Simulation summary

Calculations on marcasite FeS₂ (-1.5% biaxial strain in the (001) plane) with DFT (LDA) yield a strain energy of 8.151 meV atom⁻¹ and a direction-averaged in-plane stress σ_ip (positive for tension) of -6.599 GPa.
Calculations on Ti₃NiSi₄ in Pm with DFT-PBEsol yield a V/N of 13.8 Å^3/atom.
Calculations on cubic perovskite CaSnO₃ in Pm-3m with DFT (LDA) yield a computed E_gap of 2.02 eV. Experiment gives CaSnO3 (Pnma) a band gap of 4.6 eV (powder, diffuse reflectance).
Calculations on an isolated sheet of ScSbSeTe₂ with DFT (LDA) (remark: doubtful) yield an E_vac − E_CBM of 4.73 eV.
With MACE-MPA-0 (machine-learned potential), we obtain for cubic perovskite CsCdBr₃ a bulk modulus B_0 of 23 GPa.
With DFT-PBEsol, we obtain for W₂GeSiO₈ in Pmmm a mass per unit volume of 8.173 g/cm^3, an average nearest-neighbor distance of 1.862 angstrom, a lattice parameter along the a axis of 2.747 angstrom, a cell parameter along the b axis of 6.554 angstrom, a unit-cell parameter c of 6.730 angstrom and a W-site bond length averaged over the 6 nearest neighbours of 1.996 angstrom.
With DFT-PBEsol, we obtain for HfW₂TiO₈ in P2/m a V/N of 11.3 Å^3/atom.
Calculations on RuCoPd₂Si₈ in P2/m with DFT (LDA) yield a V/N of 14.4 Å^3/atom.
With DFT-PBE, we obtain for MgSnN₂ in P3m1 (on the lattice of MgGeN2) an elastic constant C33 of 316.3 GPa, an elastic constant C44 of 29.83 GPa, a Poisson's ratio ν_H in the Hill approximation of 0.396, a longitudinal sound speed in the polycrystalline material of 7.014 km s⁻¹, a shear sound speed (polycrystalline) of 2.909 km s⁻¹ and a θ_D^el of 424.1 K.
Calculations on HfW₂MoN₂ in P4mm with DFT-PBE yield a computed E_gap of 0.00 eV.
Calculations on ZrWGe₂Si₂ in C2 with RPBE yield a computed E_gap of 0.00 eV.
Calculations on luzonite Ga3AlAs4 in P-43m (at 2 GPa) with DFT-r2SCAN yield a lattice parameter along the a axis of 5.622 angstrom, a mass per unit volume of 5.007 g/cm^3, an average nearest-neighbor distance of 2.434 angstrom, a minimum first-shell distance around Ga of 2.435 angstrom, a maximum first-shell bond length around gallium of 2.435 angstrom and a volume change of -2.524 %.
Calculations on NbP in I4₁md (+1% biaxial strain in the (001) plane) with DFT-r2SCAN yield a frequency of the lowest Γ-point optical mode (negative values denote imaginary frequencies) of 177.8 cm⁻¹.
With DFT-PBEsol, we obtain for Bi₂Ga₂Al₂S₉ in Pbam a harmonic mean of the directional hole effective masses of 1.860 m_e.
Calculations on AuAg9In2 in Cmmm (+1.6% uniaxial strain along [100], other dimensions held) with DFT-PBEsol yield a D(E) averaged from about 0.4 eV below to about 0.4 eV above E_F of 0.295 states/eV per atom and a uniaxial tensile stress (negative in compression) of 2.624 GPa.
With DFT-PBEsol, we obtain for InGaAl2N4 in P-42m a V/N of 11.8 Å^3/atom.